Computed values

crystal; space group; system; functional; result; lab value
fluorite-type copper dialuminide; Fm-3m; -; r²SCAN; "mean density of states in a window of roughly ±0.2 eV centred on EF 0.268 states/eV per atom; average electron speed at the Fermi level 11.77 10⁵ m/s; unscreened plasma energy averaged over polarisation directions 8.146 eV; directionally averaged resistivity–mean free path product 9.230 10⁻¹⁶ Ω m²"; -
cubic Li (lithium); Im-3m; (001) in-plane biaxial strain of -4.5%; r²SCAN; "mean density of states in a window of roughly ±0.2 eV centred on EF 0.450 states/eV per atom; average electron speed at the Fermi level 9.031 10⁵ m/s; unscreened plasma energy averaged over polarisation directions 6.921 eV; in-plane Drude plasma frequency 6.944 eV; intraband plasma frequency ωp (E ∥ c) 6.876 eV; directionally averaged resistivity–mean free path product 9.674 10⁻¹⁶ Ω m²"; unstrained Li (Im-3m): plasma energy = 6.4 eV (by fitting optical data), plasma energy = 6.4 eV (Drude fit to optical data)
tetragonal CaNi2P2; I4/mmm; -; GGA-PBE; mean density of states in a window of roughly ±0.2 eV centred on EF 0.430 states/eV per atom; -
trigonal CuTi; P3m1; -; GGA-PBEsol; "mean density of states in a window of roughly ±0.2 eV centred on EF 1.008 states/eV per atom; average electron speed at the Fermi level 2.014 10⁵ m/s; elastic tensor component C11 96.65 GPa; elastic tensor component C12 108.6 GPa; elastic tensor component C13 131.0 GPa; elastic tensor component C33 190.6 GPa"; -
rocksalt scandium phosphide; -; under 16 GPa; GGA-PBEsol; "mean density of states in a window of roughly ±0.2 eV centred on EF 0.135 states/eV per atom; unscreened plasma energy averaged over polarisation directions 3.772 eV; directionally averaged resistivity–mean free path product 27.80 10⁻¹⁶ Ω m²"; -
hexagonal ordered W0.5Mo0.5N; P-6m2; -; WC; "mean density of states in a window of roughly ±0.2 eV centred on EF 0.513 states/eV per atom; average electron speed at the Fermi level 6.356 10⁵ m/s"; -
bct indium; -; under uniaxial strain of +3% in the [100] direction, other dimensions fixed; AM05; "mean density of states in a window of roughly ±0.2 eV centred on EF 0.450 states/eV per atom; average electron speed at the Fermi level 14.91 10⁵ m/s; unscreened plasma energy averaged over polarisation directions 10.53 eV; directionally averaged resistivity–mean free path product 7.116 10⁻¹⁶ Ω m²; uniaxial stress (+ tensile, − compressive) 1.085 GPa"; unstrained In (I4/mmm): plasma energy = 10.9 eV (unrestricted Drude plus two-Lorentz fit)
tetragonal HfN4TiZr2; P4/mmm; -; RPBE; mean density of states in a window of roughly ±0.2 eV centred on EF 0.403 states/eV per atom; -